DFT results

1. Mg$_{2}$Ge$_{2}$N$_{3}$Cl$_{3}$ (space group R3, no. 146), +2.4% equibiaxial strain in (10$\bar{1}$0): LDA theoretical smallest direct gap 1.538 eV
2. GeSi$_{5}$C$_{6}$ (space group P3m1, no. 156), -4.5% equibiaxial strain in (0001): PBEsol theoretical smallest direct gap 2.815 eV
3. Ba$_{2}$ZrSnO$_{6}$ (space group Fm$\bar{3}$m, no. 225): LDA theoretical smallest direct gap 4.091 eV; vs observed: BaZr0.5Sn0.5O3 (alloy, Pm-3m): band gap = 4.2 eV (UV-vis diffuse reflectance at room temperature)
4. boron arsenide, 2D slab: HSE06 theoretical smallest direct gap 1.158 eV